r²SCAN+rVV10 predicts that spinel MgV2O4 in Fd-3m has a largest atomic moment of 1.44 μB and a magnetisation of 0.00 T. In experiments on it, the ordered moment is 0.47 μB (for V, the component along c, at a low temperature, by neutron diffraction, on a single crystal).
r2SCAN meta-GGA predicts that Ag2FeO4 in Fd-3m has a formation energy of -0.63 eV per atom.